HgIn (R-3m): calculated and measured properties

Band gap
- calculated, RPBE+D3: 0.00 eV
- calculated, PBE+D3: 0.00 eV
- calculated, r²SCAN+rVV10: 0.00 eV
- calculated, LDA+SOC: 0.00 eV
- calculated, r2SCAN meta-GGA: 0.00 eV
- calculated, r²SCAN+SOC: 0.00 eV
- calculated, MS2: 0.00 eV
- calculated, DFT-LDA: 0.00 eV
- calculated, r²SCAN+D3(BJ): 0.00 eV
- calculated, rSCAN: 0.00 eV
- calculated, LDA (VWN): 0.00 eV
- calculated, DFT (PBE): 0.00 eV
- calculated, PBE+D4: 0.00 eV
- calculated, DFT (PBEsol): 0.00 eV
- measured: 0 eV (a metal, no gap)

Lattice constant c
- calculated, DFT (PBE): 13.96 Å
- calculated, DFT (PBEsol): 13.25 Å
- measured: 13.068 Å (diffraction)
- measured: 13.168 Å (diffraction)
- measured: 13.072 Å (diffraction)

Lattice constant a
- calculated, DFT (PBE): 3.682 Å
- calculated, DFT (PBEsol): 3.57 Å
- measured: 3.572 Å (diffraction)
- measured: 3.576 Å (diffraction)
- measured: 3.592 Å (diffraction)

Superconducting temperature
- calculated, isotropic Eliashberg theory in r²SCAN: 4.2 K
- calculated, anisotropic Eliashberg theory in r²SCAN: 4.3 K
- measured: 3.81 K (by an induced-current method)

Volume
- calculated, MACE-MPA-0 (machine-learned potential): 27.11 Å³/atom
- calculated, DFT (PBE): 27.21 Å³/atom
- calculated, r2SCAN meta-GGA: 25.77 Å³/atom
- calculated, DFT-LDA: 23.66 Å³/atom
- calculated, PET-OMat-S (machine-learned potential): 26.97 Å³/atom
- calculated, r²SCAN+rVV10: 24.85 Å³/atom
- calculated, DFT (PBEsol): 24.41 Å³/atom
- calculated, PET-OMAD-S (machine-learned potential): 24.53 Å³/atom
- calculated, r²SCAN+SOC: 25.23 Å³/atom
- calculated, MS2: 24.14 Å³/atom
- measured: 24.34 Å³/atom (diffraction)
- measured: 24.25 Å³/atom (diffraction)
- measured: 24.12 Å³/atom (diffraction)